Within DFT (r2SCAN), ZrCuSiAs-type LaMnAsO is found to have an atomic volume of 19.2 A^3/atom.
CrMnInC (space group P-3m1) was studied in DFT (r2SCAN), where its atomic volume equals 13.4 A^3/atom.
Within r²SCAN+rVV10, BaZrSe2S (space group P4/mmm) is found to have an atomic volume of 27.6 A^3/atom.
Cu3GaSe4 (space group I-42m) was studied in DFT (r2SCAN), where its atomic volume equals 21.0 A^3/atom.
copper germanate (CuGeO3) (space group P-1) was studied in DFT (r2SCAN), where its atomic volume equals 11.4 A^3/atom. Measurements on CuGeO3 (Pmma) find a volume of 11.95 Å³/atom (diffraction).
Within r²SCAN+rVV10, BaAlAs2 (space group Immm) is found to have an atomic volume of 26.6 A^3/atom.
Mg4SnGe (space group P4/mmm) was studied in DFT (r2SCAN), where its atomic volume equals 23.6 A^3/atom.
Ba2GeSe (space group Cmcm) was studied in r²SCAN+rVV10, where its atomic volume equals 34.9 A^3/atom.
BaPt4Ga2 (space group P4_2/mnm) was studied in DFT (r2SCAN), where its atomic volume equals 18.4 A^3/atom.
cuspidine-type Nd4Ga2O9 was studied in DFT (r2SCAN), where its atomic volume equals 15.6 A^3/atom.
Within r²SCAN+rVV10, C10H11NO2S (space group P-1) is found to have an atomic volume of 9.4 A^3/atom.
Th2Ru6C5 (space group P4/mbm) was studied in DFT (r2SCAN), where its atomic volume equals 13.3 A^3/atom. In experiments on it, the volume is 13.37 Å³/atom (diffraction).
In2Se3 (space group R-3) was studied in r²SCAN+rVV10, where its atomic volume equals 26.1 A^3/atom. Experimentally, In2Se3 (R-3m) has a volume of 27.85 Å³/atom (diffraction).
Within DFT (r2SCAN), Hf2Ni4AlSi3 (space group P-4m2) is found to have an atomic volume of 13.6 A^3/atom.
Within r²SCAN+U, YCrTiO6 (space group Cc) is found to have an atomic volume of 11.7 A^3/atom.
Within DFT (r2SCAN), ScZr9In2 (space group P4/mmm) is found to have an atomic volume of 22.7 A^3/atom.
Within r²SCAN+rVV10, La4Rh3Bi8 (space group P-4m2) is found to have an atomic volume of 28.2 A^3/atom.
CaSb3F15 (space group P2_12_12_1) was studied in DFT (r2SCAN), where its atomic volume equals 16.4 A^3/atom.
Sr2NiAgSn4 (space group Amm2) was studied in DFT (r2SCAN), where its atomic volume equals 26.1 A^3/atom.
Within DFT (r2SCAN), Tm5Zr3Ni16As12 (space group P-62m) is found to have an atomic volume of 14.9 A^3/atom.
Within DFT (r2SCAN), Cs3BiO4 (space group P-1) is found to have an atomic volume of 24.0 A^3/atom.
Ra2Am(BO3)2 (space group C2/m) was studied in DFT (r2SCAN), where its atomic volume equals 15.6 A^3/atom.
Within DFT (r2SCAN), La4Rh2Pd (space group I-42d) is found to have an atomic volume of 26.6 A^3/atom.
Cu12Ge3Si (space group P4/mmm) was studied in DFT (r2SCAN), where its atomic volume equals 12.2 A^3/atom.